Simulation summary

Task: estimate the rev-vdW-DF2 result for the (001) BaCa2Sn surface (Cmcm) (4.5 Å thick film) (remark: doubtful: it includes the strain energy of another functional's geometry).
Answer: E_surf 0.6 J/m²

Q: What does r2SCAN give for a neutral H interstitial in Fe4CoNi3B4 (Amm2) (36-atom cell)?
A: The largest displacement of a host atom is 0.066 Å.

Experimentally, CuWO4 (P-1) has a volume of 11.02 Å³/atom (diffraction).
Q: What does HSE06 give for monoclinic wolframite-type copper tungstate (remark: not the ground state)?
A: The cell volume per atom is 11 Å³ per atom.

Task: estimate the MS0 result for Mg4CdHgSe6 (P1).
Answer: electron effective mass m* 0.21 m_e

Task: estimate the r²SCAN+SOC result for the (100) AgBaGe2Mg surface (I-4m2) (4.5 Å thick film).
Answer: work function φ 2.8 eV

Q: What does PET-OMAD-S (machine-learned potential) give for a neutral vacancy on the Pt sublattice (V_Pt) (next to 8 Mo and 4 W) in Mo3Pt2W3 (P-4m2) (32 atoms per supercell, pure elements as reference)?
A: The E_f is 4.1 eV.

Q: What does HSE06 give for the (111) In2NSc6 surface (Fm-3m) (15.4 Å thick film)?
A: The calculated Eg is 0.0 eV.

Q: What does HSE06 give for Al substituting for Sn (next to 2 Si and 2 Sn) in Sn4Ge3Si9 (Pm) (1 in 8)?
A: The calculated maximum gap around the Fermi energy is 0.364 eV and the calculated HOMO-LUMO gap is 0.000 eV.

Task: estimate the rVV10 result for a 2D form of GeInTe3 (R-3) (2 layers thick).
Answer: mh* (harmonic average over directions) 0.231 m_e

Task: estimate the PBEsol result for the (001) HfN5Ti2Zr2 surface (Immm) (15.6 Å thick film).
Answer: work function φ 3.0 eV

Task: estimate the optB86b-vdW result for a neutral vacancy on the Bi sublattice (V_Bi) in BiPdTi6 (Pm-3) (32 atoms per supercell, pure elements as reference) (remark: doubtful: it includes the strain energy of another functional's geometry).
Answer: E_f 3.3 eV

Task: estimate the HSE06 result for a neutral Ag-on-Ir antisite in La2IrAgZn (P-1) (30-atom cell).
Answer: DOS within ~0.4 eV of EF 0.582 states/eV per atom

Q: What does PBEsol give for the (11-20) Al2Ga3P4Sb surface (R3m) (3.9 Å thick film)?
A: The E_surf is 0.6 J/m².

Q: What does PBEsol give for a 2D form of Hf2S3Te?
A: The E_vac − E_CBM is 5.1 eV.

Q: What does r2SCAN give for the (100) GeNi5 surface (C2/m) (14.7 Å thick film)?
A: The average nearest-neighbor distance is 2.420 Å, the geometric slab thickness excluding atomic radii is 13.40 Å and the minimum atomic pair distance r_min is 2.361 Å.

Q: What does HSE06 give for Sb replacing Zn (Sb_Zn) in Cd2O6WZn (P2_1/c) (substituted fraction x = 1/4)?
A: The ΔE_sub is 3.4 eV.